Task: estimate the LDA+U result for Co substituting for Li in InLiO in P4/mmm (25% Co).
Answer: total spin magnetic moment of the cell 1.312 μ_B and maximum local spin moment 1.306 μ_B

In the lab, bulk Ta2O5 (Amm2) shows a band gap of 4.0 eV (powder, diffuse reflectance).
Q: What does LAK give for orthorhombic ditantalum pentoxide(0 1 0) surface in Cmmm (t_film = 13.1 Å)?
A: The calculated VBM–CBM gap is 1.52 eV.